compound & symmetry & system & functional & remark & result & observed \\
\hline
HfTaC₂ & No. 8 & nitrogen-on-carbon substitution (N_C) (site 1 of 6), 16.7% N-doped & PBE & - & density of states within about 0.4 eV of the Fermi level 0.276 states/eV per atom & - \\
NbMnP & No. 62 & - & RPBE & - & density of states within about 0.4 eV of the Fermi level 0.803 states/eV per atom; spin polarisation near the Fermi level -39.74 %; largest spin moment on one atom 1.065 μB & ordered moment = 1.2 μB (orthorhombic Pnma, for Mn, earlier magnetic structure determination) \\
CuAlTe2 & R-3m & - & SCAN & - & density of states within about 0.4 eV of the Fermi level 0.363 states/eV per atom & - \\
Nb₃S₄ & No. 176 & neutral helium interstitial (Heᵢ), supercell size: 28 atoms & r2SCAN & - & density of states within about 0.4 eV of the Fermi level 0.401 states/eV per atom & - \\
MoTaS₄ & No. 187 & - & rev-vdW-DF2 & - & density of states within about 0.4 eV of the Fermi level 0.334 states/eV per atom & - \\
MnS₂ (manganese disulfide) & No. 227 & chromium-on-manganese substitution (Cr_Mn), 25% Cr-doped & PBE & - & density of states within about 0.4 eV of the Fermi level 0.443 states/eV per atom; net spin moment of the cell 10.61 μB; largest spin moment on one atom 2.717 μB & - \\
SnSiGe2 & P-4m2 & - & PBE & - & density of states within about 0.4 eV of the Fermi level 0.060 states/eV per atom; shear modulus (Hill average) 39.11 GPa; Young's modulus (Hill average) 95.46 GPa; energy of mixing from SiGe and SnGe in the F-43m structure 48.47 meV/atom; Poisson's ratio (Hill average) 0.220; longitudinal speed of sound in a polycrystal 4.806 km/s & - \\
WVC₂ & No. 25 & boron-on-carbon substitution (B_C) (next to 4 V and 2 W), 25% B-doped & r2SCAN & - & density of states within about 0.4 eV of the Fermi level 0.778 states/eV per atom & - \\
Zn₂C & No. 58 & platinum-on-zinc substitution (Pt_Zn), 1-in-16 replacement & PBEsol & - & density of states within about 0.4 eV of the Fermi level 0.155 states/eV per atom & - \\
NbWS₂Se₂ & No. 187 & - & rSCAN & doubtful & density of states within about 0.4 eV of the Fermi level 0.365 states/eV per atom & - \\
Zr₆CoGa₂ & No. 189 & - & PBEsol & - & density of states within about 0.4 eV of the Fermi level 1.036 states/eV per atom & - \\
CaMn₂Sb₂ & No. 164 & neutral missing antimony atom (V_Sb), biaxially strained by -2.4% in the (0001) plane (ordered-cell indices), supercell of 30 atoms & PBEsol & doubtful & density of states within about 0.4 eV of the Fermi level 0.470 states/eV per atom; spin polarisation near the Fermi level 0.86 % & - \\
InGaPSb & No. 8 & - & r2SCAN & - & density of states within about 0.4 eV of the Fermi level 0.058 states/eV per atom; highest zone-centre vibration of the computed cell 318.7 cm⁻¹ & - \\
9R lithium & - & neutral lattice vacancy (V_Li) (site 2 of 2), supercell size: 48 atoms & PBEsol & - & density of states within about 0.4 eV of the Fermi level 0.465 states/eV per atom & - \\
MnNbBr6 & P-31m & - & vdW-DF-C09 & doubtful & density of states within about 0.4 eV of the Fermi level 0.348 states/eV per atom; spin polarisation near the Fermi level -34.78 % & - \\
paramelaconite (Cu₄O₃) & - & neutral missing oxygen atom (V_O) (site 1 of 2), supercell size: 28 atoms & r2SCAN & - & density of states within about 0.4 eV of the Fermi level 0.279 states/eV per atom; spin polarisation near the Fermi level -33.28 %; largest spin moment on one atom 0.567 μB & - \\